Compound; Space group; System; Functional; Remark; Result; measured
monoclinic Ti3Se2S2; No. 12; -; r2SCAN; the magnetic order is undecided; total magnetic moment per atom 0.1 μ_B/atom; -
MnPtAu; Imm2; -; r2SCAN; -; volume per atom 16 Å3/atom; -
monoclinic Ti2Th2La3N8; No. 12; -; r2SCAN; -; "crystallographic density Dx 7.81 g cm⁻³; E_coh 6.50 eV per atom; DOS at the Fermi level 0.224 per eV per atom"; -
cubic Al2BeO4; No. 227; -; r2SCAN; -; energy relative to competing phases 50 meV per atom; -
orthorhombic TlAuSb; No. 33; -; r2SCAN+rVV10; -; "rigidity modulus 18 GPa; Young's modulus E 50 GPa"; -
tetragonal ZnCdTe2; No. 115; -; DD-r2SCANH with spin-orbit coupling; -; excess of the smallest direct bandgap over the fundamental bandgap at the DD-r2SCANH level 0.00 eV; -
tetragonal CdMgCa2S4; No. 123; -; r2SCAN+rVV10; -; total magnetic moment per atom 0.0 μ_B/atom; -
triclinic Bi3SbO8; No. 2; (1 1 0)-oriented surface; r2SCAN; -; VBM depth below vacuum 5.1 eV; -
tetragonal CdSr2F6; No. 139; -; HSE06; -; calculated minimum direct band gap 6.76 eV; -
Sc4Hf3S12; C2/m; -; r2SCAN+rVV10; -; calculated bandgap energy 1.5 eV; -
monoclinic Al3Be2Cu5Y2; No. 10; -; r2SCAN; -; volume per atom 15 Å3/atom; -
trigonal FeAsO4; No. 152; -; r2SCAN+rVV10; -; E_form -1.5 eV per atom; FeAsO4 (P21/c): formation enthalpy = -899 kJ/mol (298.15 K, calorimetry)
trigonal Al6Be8Mg3Si2N16; No. 164; -; HSE06; -; minimum vertical separation between the two lowest conduction bands near the CBM (HSE06, up to 5 eV) 0.14 eV; -
hexagonal Th3Ca2Ge3C; No. 193; (10-12)-oriented surface; r2SCAN; -; surface energy per unit area 1.1 J/m2; -
Rb4AsBr3; P21; -; HSE06; -; calculated minimum direct band gap 1.30 eV; -
monoclinic Al2Cu2Te3Se; No. 5; (2 1 0)-oriented surface; r2SCAN+rVV10; -; surface energy per unit area 0.6 J/m2; -